Computed values

matlockite-type BaFCl [P4/nmm] | r²SCAN | average volume per atom 23.3 Å3/atom; vs measured: volume = 23.56 Å³/atom (diffraction)
MgZnSe2 [R-3m, #166] | GGA-PBE | average volume per atom 20.1 Å3/atom
WN [P6_3/mmc, #194] | PET-OMAD-S (machine-learned potential) | average volume per atom 10.0 Å3/atom; vs measured: WN (P-6m2): volume = 10.23 Å³/atom (diffraction)
CsCl-type LaZn [Pm-3m] | PET-OMAD-S (machine-learned potential) | average volume per atom 24.9 Å3/atom; vs measured: volume = 26.37 Å³/atom (diffraction)
cubic TiS2 [Fd-3m] | GGA-PBEsol | average volume per atom 18.5 Å3/atom; vs measured: TiS2 (C2/m): volume = 39.12 Å³/atom (diffraction)
Lu2AgTl [Fm-3m, #225] | optB88-vdW | average volume per atom 23.9 Å3/atom
WPtPd2Si4 [Pm, #6] | PET-OMat-S (machine-learned potential) | average volume per atom 15.1 Å3/atom
Li4InGe [P-6m2, #187] | PET-MAD-S 1.6 (machine-learned potential) | average volume per atom 17.0 Å3/atom
Ag2InGaTe4 [Ama2], -2% biaxial strain in the (001) plane | GGA-PBE | average volume per atom 33.2 Å3/atom
TiMo3S8 [P-6m2] | PBE+D3(BJ) | average volume per atom 17.5 Å3/atom
CaSrTi2O6 [P4/mmm] | GGA-PBEsol | average volume per atom 11.6 Å3/atom
HfTa3C2As2 [P3m1, #156] | GGA-PBE | average volume per atom 14.9 Å3/atom
AgCrSeTe [R3m], -1.5% biaxial strain in the (0001) plane | optB88-vdW | average volume per atom 27.4 Å3/atom
alpha-Fe | GGA-PBE | average volume per atom 11.5 Å3/atom; vs measured: volume = 11.76 Å³/atom (298 K, diffraction)
BeLa3PS4 [P-43m, #215], +3.6% isotropic strain within the (111) plane | GGA-PBEsol | average volume per atom 25.9 Å3/atom
Cd3BiNAs2 [P-6m2] | PET-OMat-S (machine-learned potential) | average volume per atom 27.3 Å3/atom
Fe6Co5Ni [Pmmm, #47], -1.6% [010] uniaxial strain | GGA-PBE | average volume per atom 11.5 Å3/atom
SnPtS4 [P2/m, #10] | SevenNet-l3i5+D3(BJ) (machine-learned potential) | average volume per atom 20.0 Å3/atom
zinc-blende GaBi, +1.6% [001] uniaxial strain | PBEsol+D3(BJ) | average volume per atom 30.6 Å3/atom
WSSe [Cm, #8], +1.5% [010] uniaxial strain | PET-OMAD-S+D3(BJ) (machine-learned potential) | average volume per atom 17.9 Å3/atom
Li3N [P6/mmm], -1% biaxial strain in the (0001) plane | GGA-PBEsol | average volume per atom 10.6 Å3/atom; vs measured: unstrained Li3N (P6/mmm): volume = 11.36 Å³/atom (diffraction)
InGa5P6 [R3] | SevenNet-0 (machine-learned potential) | average volume per atom 21.7 Å3/atom
Hf4AuCuAl6 [C2/m, #12] | GGA-PBEsol | average volume per atom 16.6 Å3/atom
Co2Ag2In3Al3 [Pm, #6], -4.5% isotropic strain within the (001) plane | GGA-PBEsol | average volume per atom 16.9 Å3/atom
HfTiO4 [P2_1, #4], +1.6% isotropic strain within the (001) plane | PET-OMat-S (machine-learned potential) | average volume per atom 11.0 Å3/atom
La2FeTiO6 [P4/mmm, #123] | GGA-PBE (remark: doubtful: the cells may be in different spin or electronic states, so their differences needn't come from the stated change) | average volume per atom 11.9 Å3/atom
WCr3O12 [Pm] | rev-vdW-DF2 | average volume per atom 12.0 Å3/atom
Ga5P2As3 [Imm2, #44] | r²SCAN | average volume per atom 21.7 Å3/atom
Pb2Sn2Se3S [I4/mmm, #139], pressure: 0.5 GPa | LDA | average volume per atom 25.7 Å3/atom
PbZrO3 [P4mm] | MACE-MPA-0 (machine-learned potential) | average volume per atom 15.2 Å3/atom; vs measured: PbZrO3 (Pbam): volume = 14.25 Å³/atom (300 K, diffraction)
InGa3O6 [Cm, #8] | CHGNet 0.3.0 (machine-learned potential) | average volume per atom 11.8 Å3/atom
spinel LiV2O4, +1.5% isotropic strain within the (001) plane | GGA-PBEsol | average volume per atom 9.8 Å3/atom; vs measured: unstrained LiV2O4 (Fd-3m): volume = 10.00 Å³/atom (295 K, diffraction)